We ran HSE12s+SOC on orthorhombic Al₄Cu₂Ir in Cmmm, #65 and found that its volume is 14.4 A^3/atom. We ran HSE06 on cubic Eu₂FeH₆ in Fm-3m, #225 (ε_biax = +1% in the (001) plane) and found that its volume is 11.1 A^3/atom. When monoclinic Ag₂BiLuTe₄ in P2/m, #10 is calculated with PBEsol, the volume is 27.6 A^3/atom. We ran B1WC on Cs2InBiCl6 in Fm-3m and found that its volume is 35.3 A^3/atom. We ran N12 on orthorhombic AuKNa₂Se₂ in Pnnm, #58 and found that its volume is 27.0 A^3/atom. We ran PBEsol on TiVWN3 in P-6 and found that its volume is 9.2 A^3/atom. We ran OFR2 on cubic InNTi₃ in Pm-3m, #221 and found that its volume is 14.5 A^3/atom. When SnSiSe3 in R-3 is calculated with LDA, the volume is 23.8 A^3/atom. As measured, NiSi (Pnma) has a volume of 12.15 Å³/atom (diffraction). We ran MACE-MPA-0 (machine-learned potential) on MnP-type NiSi in Pnma and found that its volume is 12.1 A^3/atom. We ran PET-OMat-S (machine-learned potential) on RbN3 in P4/mmm and found that its volume is 20.7 A^3/atom. When tetragonal AlMgSn₂Sr in I-4m2, #119 is calculated with PBEsol+D3(BJ), the volume is 25.2 A^3/atom. When trigonal Ba₂Cd₂Sr in P-3m1, #164 is calculated with LDA, the volume is 34.5 A^3/atom.